- monoclinic Mn₂LiF₆ (C2): r2SCAN+U magnetization M 0.00 μ_B/atom
- orthorhombic OsTaP (Pnma): GGA-PBE magnetization M 0.00 μ_B/atom
- Ni3Mn4ThO12 (Im-3): r2SCAN+U magnetization M 0.40 μ_B/atom
- monoclinic USrKTe₃ (C2/m): GGA-PBE magnetization M 0.50 μ_B/atom
- vacancy-ordered double perovskite rubidium hexachloroplatinate(IV): r²SCAN magnetization M 0.00 μ_B/atom
- rhombohedral Ho₂Ba₃O₆ (R3̄c): HSE (remark: 4f moments left out) magnetization M 0.00 μ_B/atom
- monoclinic Ba₂Se₂O₇ (P2₁/c): r2SCANh magnetization M 0.00 μ_B/atom
- ScVCl2F4 (P1): r2SCANh magnetization M 0.25 μ_B/atom
- orthorhombic Fe₂Co₂Sr₅O₁₁ (Aea2): r2SCAN+U magnetization M 0.00 μ_B/atom
- FeHPO3 (P21): r2SCAN+U magnetization M 0.00 μ_B/atom
- cubic AlGaAu (F4̄3m): r²SCAN magnetization M 0.00 μ_B/atom
- LiMnF5 (Pmmn): r2SCAN+rVV10 magnetization M 0.00 μ_B/atom
- monoclinic VFeCu₂O₄ (P2₁/m): r2SCAN+U magnetization M 0.00 μ_B/atom
- VIr7 (P4/mmm): GGA-PBE magnetization M 0.00 μ_B/atom
- monoclinic WTaSeS₃ (Pm): r2SCAN+rVV10 magnetization M 0.00 μ_B/atom
- trigonal ThPb₂Ge₂O₈ (P3): r²SCAN magnetization M 0.00 μ_B/atom
- tetragonal PtCo₂MnN (P4/mmm): r²SCAN magnetization M 1.47 μ_B/atom
- CaCu2As2 (I4/mmm): r2SCAN+rVV10 magnetization M 0.00 μ_B/atom
- triclinic AuBiBr₆ (P1̄): r2SCAN+rVV10 magnetization M 0.00 μ_B/atom
- orthorhombic K₂P₃ (Fddd): r2SCAN+rVV10 magnetization M 0.00 μ_B/atom
- Li2CoSiO4 (Pmn21): r²SCAN magnetization M 0.00 μ_B/atom
- hexagonal FeCsSiO₄ (P6₃): r2SCAN+U+rVV10 magnetization M 0.00 μ_B/atom
- NaHoS2 (R-3m): r²SCAN (remark: 4f moments left out) magnetization M 0.00 μ_B/atom
- orthorhombic TaIr₂Si (Pnma): r²SCAN magnetization M 0.00 μ_B/atom
- α-dicobalt silicide: GGA-PBE magnetization M 0.20 μ_B/atom
- double perovskite ReMn₂NiO₆: r2SCAN+U magnetization M 0.00 μ_B/atom
- cubic ReCdBa₂O₆ (Fm3̄m): r²SCAN magnetization M 0.10 μ_B/atom [lab value: ReCdBa2O6 (I4/m): saturation moment per atom = 0.021 μB (polycrystal, 2 K, magnetometry at 7 T)]
- monoclinic TaBi₂O₅F (Cm): HSE magnetization M 0.00 μ_B/atom
- tetragonal W₂MgO₆ (P4₂/mnm): r²SCAN magnetization M 0.00 μ_B/atom
- cubic SnMgLiK (F4̄3m): r²SCAN magnetization M 0.00 μ_B/atom
- orthorhombic digallium triselenide (Imm2): r2SCAN+rVV10 magnetization M 0.00 μ_B/atom
- hexagonal ZnRbAs (P6₃/mmc): GGA-PBE magnetization M 0.00 μ_B/atom